DFT results

DFT-r2SCAN run on Sc2Ti3Si4 (P21/c, #14) finished: rigidity modulus = 91 GPa, Young's modulus of elasticity = 221 GPa
PET-MAD corrected by r2SCAN, by classical dynamics at 300 K run on hafnium germanate (HfGeO4) (I41/a, #88) finished: linear thermal expansion coefficient at room temperature from molecular dynamics with a DFT-corrected potential = 6.7 ×10⁻⁶ K⁻¹
DFT-r2SCAN run on Sc3PtAl3Si2 (P-62m, #189) finished: bulk modulus B0 = 119 GPa
r2SCAN+rVV10 run on L10 PtZn finished: average volume per atom = 14 Å^3/atom [measured: volume 14.40 Å³/atom (diffraction)]
DFT-r2SCAN run on BeAl2SiN4 (I-4, #82) finished: rigidity modulus = 152 GPa, Young's modulus of elasticity = 372 GPa
DFT-r2SCAN run on Zr2Ni3 (Cmcm) finished: magnetic moment = 0.0 Bohr magnetons per atom
DFT-r2SCAN run on Sc2Mg2Co(0 0 1) slab (I4/mmm, #139) finished: workfunction = 3.2 eV
AFQMC on cohesion (with the RPA's size correction) run on barium zinc oxide (BaZnO2) (P3121, #152) finished: AFQMC cohesive energy = 4.468 eV atom⁻¹, relative correlation contribution to the cohesive energy = 40 %
DFT-r2SCAN run on CaNiGeN (P4/nmm, #129) finished: logarithmic moment ω_log of the Eliashberg spectral function at the r2SCAN level = 21.5 meV, λ⟨ω²⟩ (r2SCAN) = 256 meV²
DFT-r2SCAN run on Heusler Co2VGa finished: bulk modulus B0 = 212 GPa
DFT-r2SCAN run on Fe2Co3Al (P-3m1, #164) finished: ΔEf = -0.3 eV atom⁻¹
r2SCAN+rVV10 run on sodium metathioborate (NaBS2) (R-3c, #167) finished: average volume per atom = 20 Å^3/atom [measured: volume 20.65 Å³/atom (diffraction)]